compound, space group, case, experiment, theory, remark, result
perovskite F3KNi, "Pm-3m, no. 221", -, -, r2SCAN+D4, -, volume 12.8 Å³/atom
filled skutterudite CeFe4P12, "Im-3, no. 204", -, "bulk modulus 162 GPa (filled skutterudite, high-pressure X-ray diffraction)", HSE06+D3, -, bulk modulus 181 GPa
orthorhombic Cl2Hg, "Pnma, no. 62", -, volume 27.37 Å³/atom (diffraction), SCAN, -, volume 27.9 Å³/atom
tetragonal ClHg, "I4/mmm, no. 139", -, volume 27.35 Å³/atom (diffraction), AM05, -, volume 29.9 Å³/atom
chalcopyrite CuGaSe2, -, -, band gap 1.71 eV (chalcopyrite), B3LYP, -, theoretical least direct gap 1.35 eV
orthorhombic BaV2O6·H2O, "P2_12_12_1, no. 19", -, -, PBE, -, formation energy -2.25 eV/atom
tetragonal Ba3ClInS4, "I4/mcm, no. 140", at the r2SCAN+rVV10 geometry, -, B3LYP, -, theoretical least direct gap 4.39 eV
CaFe2O4-type In2O4Sr, -, -, volume 13.10 Å³/atom (diffraction), r2SCAN, -, volume 13.3 Å³/atom
berthierite (FeSb2S4), Pnma, -, -, B3LYP, -, theoretical band gap 2.39 eV
AgCl6Cs2In double perovskite, "Fm-3m, no. 225", -, -, BEEF-vdW, -, formation energy -1.56 eV/atom
ordered chalcopyrite P2SnZn, -, -, "formation enthalpy -86.6 kJ/mol, or -0.224 eV/atom", LAK, -, formation energy -0.30 eV/atom
BaHo2CuO5, Pnma, -, -, r2SCAN+U, in its own antiferromagnetic order; 4f moments left out, net magnetic moment 0.00 μB/atom
zinc-blende ClCu, "F-43m, no. 216", -, volume 19.90 Å³/atom (diffraction), optB86b-vdW, -, volume 19.3 Å³/atom
rock-salt NaF, Fm-3m, -, "shear modulus 30.7 GPa, Young's modulus 77 GPa (polycrystal, 298 K), Poisson's ratio 0.24, C11 97.1 GPa (300 K), C12 24.59 GPa (300 K)", HSEsol, -, isotropic shear modulus 34.3 GPa; isotropic Young's modulus 84.6 GPa; isotropic Poisson's ratio 0.232; elastic constant C11 111 GPa; elastic constant C12 23.4 GPa; elastic constant C13 23.4 GPa
phenacite-type Ge3N4, -, -, -, PBE+D3, -, theoretical band gap 2.01 eV
fluorite O2Th, -, -, "formation enthalpy -1226.4 kJ/mol, or -4.2369 eV/atom (fluorite, 298 K, combustion calorimetry)", "PET-OMATPES (a learned potential that was trained on r2SCAN), at its own relaxed structure and not DFT's", -, formation energy -4.20 eV/atom
Heusler Rh2MnGe, Fm-3m, -, -, r2SCAN, -, volume 13.8 Å³/atom
hexagonal B4Re, "P6_3/mmc, no. 194", -, -, RPBE, -, bulk modulus 300 GPa
Th7Rh3, P63mc, -, "a = 10.031, c = 6.287 Å (D102)", r2SCANh, -, lattice constant a 9.962 Å; lattice constant c 6.324 Å
marcasite CrSb2, -, -, volume 22.59 Å³/atom (diffraction), PBE0, -, volume 23.5 Å³/atom
α-BW, -, -, "BW (β, orthorhombic Bf CrB-type, Cmcm): Young's modulus 608 GPa", r2SCANh, -, isotropic shear modulus 232 GPa; isotropic Young's modulus 576 GPa; isotropic Poisson's ratio 0.242; elastic constant C11 624 GPa; elastic constant C12 245 GPa; elastic constant C13 242 GPa
Heusler AlNi2Zr, -, -, -, PBEsol, -, net magnetic moment 0.00 μB/atom
rhombohedral Ba3O8V2, "R-3m, no. 166", -, "a = 5.781, c = 21.289 Å (powder X-ray diffraction)", SCAN, -, lattice constant a 5.777 Å; lattice constant c 21.311 Å
orthorhombic MgSe4SnSr, "Fdd2, no. 43", at the r2SCAN+rVV10 geometry, MgSe4SnSr (orthorhombic): band gap 1.8 eV, HSE06 with spin-orbit coupling, -, theoretical band gap 2.75 eV
double perovskite Cs2NaFeCl6, Fm-3m, on the r2SCAN+U+rVV10 structure, band gap 2.07 eV, "r2SCAN+U+rVV10 with independent particles and HSE06's gap, where absorption reaches 1 per μm", -, theoretical optical gap 3.28 eV
chalcopyrite AlCuS2, "I-42d, no. 122", -, band gap 3.5 eV (chalcopyrite), HSE06, -, theoretical least direct gap 3.15 eV
C15b Ni5Zr, -, -, "formation enthalpy -209.9 kJ/mol (powder, calorimetry)", B3LYP, -, formation energy -0.36 eV/atom
rock-salt SYb, -, -, volume 22.87 Å³/atom (diffraction), vdW-DF2, -, volume 23.7 Å³/atom
tetragonal CuLaOS, "P4/nmm, no. 129", with r2SCAN cell and atomic positions, "band gap 3.14 eV (tetragonal layered CuLaOS-type, powder, optical absorption edge)", DD-RSH-CAM with spin-orbit coupling, -, theoretical least direct gap 3.53 eV
double perovskite Ba2MgO6W, "Fm-3m, no. 225", -, "a = 8.134 Å (295 K, X-ray diffraction)", revPBE+D3, -, lattice constant a 8.121 Å
monoclinic Na2O12Se4Zn3, "C2/c, no. 15", -, -, optB86b-vdW, -, lattice constant a 12.119 Å; lattice constant b 6.690 Å; lattice constant c 14.709 Å; cell angle β 90.55 degrees
B2 ClTl, -, at the r2SCAN+rVV10 geometry, "band gap 3.2 eV (single crystal, luminescence excitation spectra)", r2SCAN with spin-orbit coupling, -, theoretical band gap 1.80 eV